Computed values

crystal	space group	system	functional	computed band-gap energy [eV]	lab value
chalcopyrite AGS	-	-	SCAN	1.45	band gap = 2.7 eV (77 K, photoluminescence excitation)
Ag4PtAu	P-3m1	periodic 3/3 multilayer	DFT (LDA)	0.00	-
Rb2AgAuC4	P-4m2	2 + 2 superlattice	GW (G0W0 from r²SCAN)	3.99	-
RbAlS2	Ama2	-	DFT-PBEsol	3.21	-